Calculated properties

According to r²SCAN+rVV10, ScAgCuIn (F-43m) has a calculated band gap of 0.00 eV.

At the PBEsol level, BaCaZnBi2 (No. 36) ((001) in-plane biaxial strain of +1%) shows a calculated band gap of 0.00 eV.

At the HSE06 level, SrNi2Si2N (No. 139) (uniaxial strain ∥ [100]: +2%) shows a calculated band gap of 0.00 eV.

At the N12-SX level, Zn3HgW2O8 (No. 1) shows a calculated band gap of 2.10 eV.

At the r²SCAN+D3(BJ)-ATM level, MgScAu2Si2 (No. 187) shows a calculated band gap of 0.00 eV.

At the HSE06 level, BeCd2Zn2Te5 (No. 160) (cell parameters taken from BeHg2Zn2Te5) shows a calculated band gap of 1.83 eV.

At the HSE06+D3 level, CdI2-type tin(IV) selenide (strained +2.25% in shear between [11-20] and [0001]) (remark: doubtful: the k-points may have missed a band edge, or a crossing of bands) shows a calculated band gap of 1.47 eV. Experiment gives unstrained SnSe2 (1T layered hexagonal (trigonal), P-3m1) a band gap of 1.0 eV (optical absorption).

At the DD-r²SCANH level, AgAlS2 (P3m1) shows a calculated band gap of 3.23 eV. When AgAlS2 (I-42d) is measured, the band gap is 3.13 eV (single crystal, room-temperature gap).

According to SCAN+rVV10, TiNb2 (No. 63) has a calculated band gap of 0.00 eV.

According to TM, Sc3CuO6 (P-1) (on the lattice of Gd3CuO6) has a calculated band gap of 0.73 eV.

At the TASK level, MgGa2SiN4 (No. 25) shows a calculated band gap of 2.69 eV.

At the r2SCAN level, Mg2NbO3 (No. 12) (cell parameters taken from Mg2VO3) shows a calculated band gap of 0.00 eV.